Computed values

[DFT-PBEsol] Bi2La [Cmce]: ΔHf = -0.75 eV per atom
[DFT-PBE] TaSbNbAsO10 [Amm2] (remark: doubtful): directional harmonic mean hole mass ⟨1/mh*⟩⁻¹ = 3.501 m_0
[DFT (LDA)] Cu2ThSi2(100) surface [I4/mmm], 4.1 Å slab (remark: doubtful): electronic density of states near the Fermi level (within about 0.2 eV) = 0.627 states/eV per atom
[DFT-r2SCAN] BiCu4Sb3S8 [Pm] (remark: doubtful): me* = 0.59 m_0
[PET-OMat-S+D3(BJ) (machine-learned potential)] Zn3Mg5Se6Te2 [P1]: ΔHf = -0.90 eV per atom
[r2SCAN+D3(BJ)] 2H-tin disulfide, two-dimensional (2D) nanosheet, thickness of 4 layers: calculated lowest direct band-gap energy E_dir = 2.010 eV; vs observed: bulk SnS2 (P-3m1): smallest direct gap = 2.88 eV (optical measurement)
[r2SCAN+D3(BJ)] HgPbSe2 [R3m], two-dimensional (2D) nanosheet, thickness of 3 layers: cleavage energy = 0.31 J m⁻²
[r2SCAN+D3(BJ)] GaIn3Te2Se2 [P3m1], Cl_{Se} (next to 3 Ga), substituted fraction x = 1/8 (remark: doubtful): total magnetic moment per cell = 0.148 Bohr magnetons, largest atomic spin magnetic moment = 0.012 Bohr magnetons
[DFT-PBEsol] NbTaP2 [Cm], P_{Ta}⁰ (site 1 of 3), supercell size: 36 atoms, reference: pure elements: ΔEf = 4.17 eV
[DFT-r2SCAN] Al2Mg [Cmcm], V_{Mg}⁰, 36-atom host supercell: electronic density of states near the Fermi level (within about 0.4 eV) = 0.412 states/eV per atom
[DFT-PBEsol] InGa6As2Sb5 [R3m]: electronic density of states near the Fermi level (within about 0.4 eV) = 0.046 states/eV per atom
[HSEsol] alpha-tin selenide, two-dimensional (2D) nanosheet, thickness of 2 layers: calculated lowest direct band-gap energy E_dir = 1.428 eV; vs observed: bulk SnSe (orthorhombic, Pnma): smallest direct gap = 1.2 eV (300 K)
[vdW-DF-cx] SnGeSe4 [P2/m], two-dimensional (2D) nanosheet, 1-layer slab: ΔHf = -0.19 eV per atom
[DFT-PBEsol] Al3Ag(001) surface [C2/m], 14.4 Å slab (remark: doubtful: the k-mesh, or the interpolation on it, may be too coarse): electronic density of states near the Fermi level (within about 0.2 eV) = 0.348 states/eV per atom
[DFT-HSE06] AlGaPSb(11-20) surface [P3m1], 4.1 Å slab: IP = 5.89 eV
[DFT-PBE] MgCdZn2S4 [R3m], In substituting for Zn (site 1 of 2), 1 in 8 (remark: doubtful: it includes the strain energy of another functional's geometry): substitution energy = 1.23 eV